First-principles data

1. TaNb2Mo3 (P4/mmm), on the lattice of TaW2Mo3: r²SCAN bulk resistivity at room temperature 4.3 μΩ cm
2. HfOsP (P-62m): PET-MAD-S 1.6 (machine-learned potential) V/N 15.1 A^3/atom
3. ordered Cd₀.₅Zn₀.₅S₀.₂₅Se₀.₇₅ (R3m): r²SCAN electron band mass 0.12 m0
4. Ta₃Mo₂ (I4/mmm): PBEsol ΔEf -0.17 eV atom⁻¹
5. Sc₂In₂S (R-3m): LDA density of states within about 0.2 eV of the Fermi energy 0.632 states/eV per atom
6. La2CuO2 (I4/mmm): r²SCAN ΔEf -2.40 eV atom⁻¹
7. LaTlSTe (R3m): PBEsol average ε∞ 8.786, polarization-averaged long-wavelength refractive index 2.964
8. CuPt-ordered In₀.₅Al₀.₅P, +2% [0001] uniaxial strain, lateral dimensions fixed: PBEsol0 computed direct gap Eg,dir 2.771 eV; vs experiment: In0.5Al0.5P (zincblende random alloy, F-43m): smallest direct gap = 2.6 eV (film, low-temperature optical absorption)